As measured, unstrained InTe (I4/mcm) has a band gap of 0.22 eV (polycrystal, optical absorption). Within PBE0, indium monotelluride [R3̄m, rhombohedral] (-0.8% biaxial strain in the (0001) plane) is found to have a calculated smallest valence-to-conduction band gap at the same k-point of 1.621 eV. Within hybrid DFT (HSE06), Pb₂CdSnTe₄ [R3m, rhombohedral] is found to have a calculated band gap of 0.4 eV. HfAgGa₂ [P4/mmm, tetragonal] was studied in optB86b-vdW, where its calculated band gap equals 0.0 eV. Within DD-r2SCANH, SrCaZnAs₂ [Cmc2₁, orthorhombic] (+1.6% biaxial strain in the (100) plane) is found to have a calculated band gap of 1.5 eV. InGaAl2N4 [R-3m] was studied in hybrid DFT (HSE06), where its calculated smallest valence-to-conduction band gap at the same k-point equals 3.816 eV. K2AgF5 [P4/mmm] was studied in r2SCAN+D3(BJ), where its DOS within ~0.4 eV of E_F equals 0.423 states/eV per atom. Within rVV10, MgBePb₂As₄ [I4̄, tetragonal] is found to have a ΔH_f of -0.1 eV atom⁻¹. Mg2SiO4 [P-3m1] (+1.2% uniaxial strain along [1-100]) was studied in DFT (r2SCAN), where its mean transverse normal strain equals -0.307 %.